Computed values

r2SCAN predicts that orthorhombic ScLaSe₂O₂ [#41] has a formation energy of -2.63 eV per atom.

Experiment gives Cu2GeTe3 (phase not stated) a formation enthalpy of -92 kJ/mol (298 K, EMF). SOGGA predicts that trigonal copper germanium telluride [#157] has a formation energy of 0.02 eV per atom.

DD-r2SCANH predicts that InGaAl2P4 [P-42m] (+2.4% uniaxial strain along [001]) has a calculated smallest direct gap of 2.281 eV.

PBEsol predicts that tetragonal Ti₂Hf₂O [#123] (remark: without LO-TO splitting) has a highest zone-center phonon frequency of 496 cm⁻¹.

PBEsol predicts that cubic ZrHf₃N [#221] has a resistivity at 300 K of 24.5 μΩ cm.

LDA predicts that ZrNbCGa [P-3m1] has a volume of 15.1 Å³ per atom.

PBEsol predicts that orthorhombic AlAgB₄ [#71] has a longitudinal speed of sound in a polycrystal of 7.198 km/s, a transverse speed of sound in a polycrystal of 3.572 km/s and an elastic Debye temperature of 566.7 K.

In the lab, GeSe (Pnma) shows a band gap of 1.08 eV (powder, optical reflectance). HSE06 gives rhombohedral germanium selenide a calculated band gap of 0.46 eV.

r2SCAN predicts that monoclinic InSc₂Y₃N₆ [#12] has a hole mass (harmonic mean over directions) of 0.483 m_e.

SCAN+rVV10 gives TiTaZn2 [P4/mmm] a calculated band gap of 0.00 eV.

PBEsol predicts that orthorhombic SnCu₂Ca₂ [#65] has a formation energy of -0.32 eV per atom.

HSEsol predicts that monoclinic platinum diphosphide [#15] has a calculated smallest direct gap of 0.791 eV.

MACE-MPA-0+D3(BJ) (machine-learned potential) gives trigonal Ga₅In₃Se₅S₃ [#156] an elastic constant C44 of 12.67 GPa and a Poisson's ratio (Hill average) of 0.250.

optB86b-vdW predicts that orthorhombic AuIrTa [#44] has a density of states within about 0.2 eV of the Fermi level of 0.502 states/eV per atom and a mean Fermi velocity of 4.683 10⁵ m/s.

DD-r2SCANH predicts that TiGeO4 [P21/c] has a calculated smallest direct gap of 3.436 eV.

LDA predicts that monoclinic Zr₃Hf₅S₄ [#8] has a density of states within about 0.4 eV of the Fermi level of 0.390 states/eV per atom.